Calculated properties

[r2SCAN] zincblende cadmium(II) telluride (F-43m), +4.5% strain along [110], no Poisson relaxation (remark: doubtful): total (electronic + ionic) dielectric constant = 11.6 [experiment: unstrained CdTe (zincblende, F-43m): static permittivity = 10.2 (300 K)]
[LDA] Zr₂PtS₆ (P-3m1): average volume per atom = 19.7 A^3/atom
[r2SCAN] Zr4W4Al3Ga (Amm2): average volume per atom = 18.2 A^3/atom
[PBEsol] CaAuAl6 (P4/mmm): average volume per atom = 19.6 A^3/atom
[BEEF-vdW] GaSb (gallium(III) antimonide) (R-3m), +2% strain along [0001], no Poisson relaxation: density of states N(E) averaged over approximately E_F ± 0.2 eV = 0.063 states/eV per atom, E_strain = 3.047 meV atom⁻¹, axial stress under uniaxial loading (tensile positive) = 1.642 GPa
[HSE03] YC (R-3m), on the lattice of YB: lowest zone-centre optic mode frequency (negative when imaginary) = -452.5 cm⁻¹
[r²SCAN0] CsBaAs (P4/nmm), lattice fixed to that of CsBaP: calculated minimum vertical band gap = 2.275 eV
[evGW@r²SCAN] rocksalt cadmium monosulfide (Fm-3m), (001) biaxial strain, ε = -1%: calculated minimum vertical band gap = 2.970 eV [experiment: unstrained CdS (P63mc): band gap = 2.5 eV (298 K)]
[HSE06] HfTiNiW₃ (R3m): polycrystalline longitudinal sound velocity = 4.728 km s⁻¹, isotropic aggregate V_S = 2.255 km s⁻¹, Debye temperature derived from elastic moduli = 296.9 K
[r2SCAN] VMoSe₃Te (P3m1): magnetic moment = 0.17 μB/atom
[PBEsol] Mg3Hf5Zr (Cm): theoretical density = 8.824 g/cm3, ⟨d_NN⟩ = 3.053 Å, unit cell dimension a = 5.490 Å, unit-cell edge length b = 9.508 Å, c = 7.837 Å, β (conventional cell) = 103.5 degrees
[DD-PBE0+SOC] KNaSr₂Br₆ (R3): calculated energy gap = 7.22 eV
[PBEsol] Mo4Al3 (P6/mmm): formation energy = -0.12 eV atom⁻¹
[r2SCAN] Co₂SiGe₂ (P-3m1): density of states N(E) averaged over approximately E_F ± 0.2 eV = 0.421 states/eV per atom
[PBEsol] VGeSi (I4mm): Debye temperature derived from elastic moduli = 622.9 K
[r2SCAN] InBiO4 (P2/c), +3% biaxial strain in the (001) plane (remark: without LO-TO splitting): top zone-centre optical mode = 633 cm⁻¹
[HISS+SOC] GaAlIn2Sb4 (Cm): m_e* = 0.06 mₑ
[MACE-MPA-0 (machine-learned potential)] Ag₂Cu₂Sn (I4mm): elastic constant C44 = 22.83 GPa, VRH Poisson's ratio = 0.423
[r2SCAN] TiNi₂Pb (Fm-3m), lattice fixed to that of TiNi₂Sn: ⟨d_NN⟩ = 2.627 Å, mean bond length between the Pb site and its 8 nearest neighbours = 2.627 Å
[HSE06] AgCu₂SbTe₄ (I-42m), (110) biaxial strain, ε = -1.5%: average volume per atom = 29.3 A^3/atom
[LDA] NaMgBO₃ (P-1): average volume per atom = 10.1 A^3/atom [experiment: NaMgBO3 (C2/c): volume = 10.02 Å³/atom (295 K, diffraction)]
[PBEsol] GaBP₂ (Pmc2₁): arithmetic mean of the Voigt and Reuss shear moduli = 85.08 GPa, Young's modulus (Voigt–Reuss–Hill average) = 205.4 GPa, VRH Poisson's ratio = 0.207, Vickers hardness predicted by an empirical model = 12.85 GPa, polycrystalline longitudinal sound velocity = 7.747 km s⁻¹, isotropic aggregate V_S = 4.709 km s⁻¹
[HSE06] Ga₂AlP₂As (Cm): calculated minimum vertical band gap = 2.272 eV
[HSE06] Cd2HgTe3 (P3m1): calculated minimum vertical band gap = 0.843 eV